Calculations on 4H-Ge (-1% biaxial strain in the (0001) plane) with HSE yield a calculated E_gap of 0.6 eV.
With GW (G0W0@PBE), we obtain for Br₂CuLi [P4̄m2, no. 115] (+1.5% biaxial strain in the (001) plane) a calculated E_gap of 3.1 eV.
With r²SCAN, we obtain for CO₂Ti₂ [I4̄m2, no. 119] (+1% uniaxial strain along [100]) a volume per atom of 13 Å³ per atom.
Calculations on Al₆TiW [P4/mmm, no. 123] with EAM (force field) (remark: doubtful: it relaxed to a cell whose proportions differ from the given one's by over 8%) yield a volume per atom of 17 Å³ per atom.
With r²SCAN, we obtain for a two-dimensional crystal of IPZr (+2% biaxial strain in its plane) (remark: doubtful) an electron affinity of 4.8 eV.
Calculations on Na4PNCl2 [P3m1] with PBE+D3 yield a near-Fermi-level density of states (DOS, window half-width ≈ 0.2 eV) of 0.169 states/eV per atom.
Calculations on Na2Ti2Sb2O [I4/mmm] with LDA yield a net spin moment of 0.0 μB per atom.
With r²SCAN, we obtain for C₃NbTaW [P3m1, no. 156] (-1.5% biaxial strain in the (0001) plane) a volume per atom of 11 Å³ per atom.
Calculations on CdMn₄Ni₃O₁₂ [Im3̄, no. 204] with PBE+U yield a lattice constant a of 7.327 Å.
With PBE+D3, we obtain for BrCs₂I₅Sn [I4mm, no. 107] a formation enthalpy of -1.5 eV/atom.
Calculations on LiRb₂S₄V [Fddd, no. 70] with PET-OMat-S (machine-learned potential) yield a formation enthalpy of -1.2 eV/atom.
Calculations on Se [R-3] with rev-vdW-DF2 yield a calculated minimum direct band gap of 1.083 eV. As measured, Se (P3221) has a smallest direct gap of 1.95 eV (at an unstated temperature).